First-principles data

Formula, Symmetry, System, Functional, Remark, Result, measured
Li₃LaO₃, R3̄, -, HSEsol, -, calculated direct band gap 5.95 eV; mass density 4.06 g cm⁻³, -
KAg₂BS₃, Pmmn, "gap: HSE06, wavelength: 589, thickness: 500", r²SCAN+rVV10, -, calculated EP at the smallest direct gap 0.00 eV, -
NaCaSb, P-62m, -, vdW-DF3-opt2, -, mass density 3.62 g cm⁻³; energy relative to competing phases -33 meV/atom, -
Ca₂Pb₃O₈, R3̄m, -, r²SCAN+rVV10, -, total magnetic moment per atom 0.00 Bohr magnetons per atom, -
Ba₃InB₉O₁₈, P6₃/m, -, HSE06, -, calculated electronic band gap 6.87 eV, -
CsMo₃S₃, P6₃/m, -, r²SCAN, -, calculated electronic band gap 0.00 eV, -
SrTaAsO6, P-6c2, -, r²SCAN, -, mass density 5.98 g cm⁻³; energy relative to competing phases 72 meV/atom; E_coh per atom 5.84 eV per atom, -
SrNiO2, Cmcm, element: Ni, PBEsol+U+V (U and V by linear response), -, energy gap at the PBEsol+U+V level 2.78 eV, -
WB2C2, P63/mmc, -, HSE06, -, total magnetic moment per atom 0.00 Bohr magnetons per atom, -
BaDy₂NiO₅, Immm, -, r²SCAN+U, -, ΔHf -3.16 eV per atom, -
RbSc2SbSe5, P21/m, -, r²SCAN+rVV10, -, ΔHf -1.47 eV per atom, -
NaFe2Pd6, C2/m, -, r²SCAN, -, total magnetic moment per atom 0.89 Bohr magnetons per atom, -
Fe₃Co₄Ga, Im3̄m, -, GGA-PBE, -, total magnetic moment per atom 1.79 Bohr magnetons per atom, -
ZrTiCu, I4mm, -, the RPA on formation and cohesion (on PBEsol's orbitals), from hcp Zr and hcp Ti, energy of formation from the elements within the RPA -0.12 eV per atom, -
Eu₃(BO₃)(PO₄), R3m, -, r²SCAN+rVV10, the magnetic order is undecided, max. atomic moment 6.76 Bohr magnetons; saturation magnetization 1.55 T; absolute spin polarisation at the Fermi level 100 %; energy gain of the FM state over the most stable alternative spin configuration 4 meV per magnetic atom, -
CuGeO3, Cc, -, rev-vdW-DF2, -, max. atomic moment 0.47 Bohr magnetons; saturation magnetization 0.00 T; energy gain of the FM state over the most stable alternative spin configuration -52 meV per magnetic atom, -
Sc₂FeSi₂, C2/m, -, r²SCAN, -, max. atomic moment 1.90 Bohr magnetons; saturation magnetization 0.00 T; absolute spin polarisation at the Fermi level 0.0 %; energy gain of the FM state over the most stable alternative spin configuration -69 meV per magnetic atom, -
KV₃O₅, P2₁, -, r²SCAN+U, -, ΔHf -2.40 eV per atom, -
LaCoGe, P4/nmm, -, r²SCAN, -, shear modulus μ 33 GPa; Young modulus 84 GPa, -
BaLaMn₂O₆, R32, -, r²SCAN, -, mass density 6.74 g cm⁻³; E_coh per atom 5.73 eV per atom; D(EF) 0.106 per eV per atom, -
Mn3NiPd2, P4/mmm, -, GGA-PBE, -, volume per atom 13.7 Å³/atom, -
LaB₃O₆, C2/c, -, r²SCAN, -, ΔHf -2.98 eV per atom, -
Sr₂CeZrO₆, P2₁/c, temperature: 2400, "PET-OMat corrected by r²SCAN+U, by classical dynamics at 300 K", -, αL(300 K) from MD with a DFT-corrected MLIP 10.1 ppm/°C, -
Mg₃Ni₂Sb, Fd3̄m, -, r²SCAN, -, ΔHf -0.25 eV per atom, -
ZnSeO₃, Pnma, -, GGA-PBE, -, volume per atom 12.1 Å³/atom, ZnSeO3 (Pbca): volume 13.40 Å³/atom (diffraction)
KNiSnO₄, C2/m, -, r²SCAN, -, volume per atom 14.4 Å³/atom, -
CsPaTe₃, P6₃/mmc, -, r²SCAN+rVV10, -, ΔHf -1.13 eV per atom, -
Li₃BiO₃, R3̄, -, r²SCAN, -, total magnetic moment per atom 0.00 Bohr magnetons per atom, -
Mn₃FeP₄, Cc, -, r²SCAN, -, volume per atom 11.8 Å³/atom, -
YCrFeSi2, I-4m2, -, r²SCAN, -, volume per atom 15.9 Å³/atom, -
Hf4Sn3Te3S8, P3, -, r²SCAN+rVV10, -, mass density 5.48 g cm⁻³; energy relative to competing phases 55 meV/atom; E_coh per atom 5.09 eV per atom, -
full-Heusler Rh₂MnGe, -, -, r²SCAN, -, max. atomic moment 3.87 Bohr magnetons; saturation magnetization 1.06 T; absolute spin polarisation at the Fermi level 83 %; energy gain of the FM state over the most stable alternative spin configuration 145 meV per magnetic atom, "saturation moment per atom 1.07 μB (L21, spontaneous magnetisation at 4.2 or 5 K)"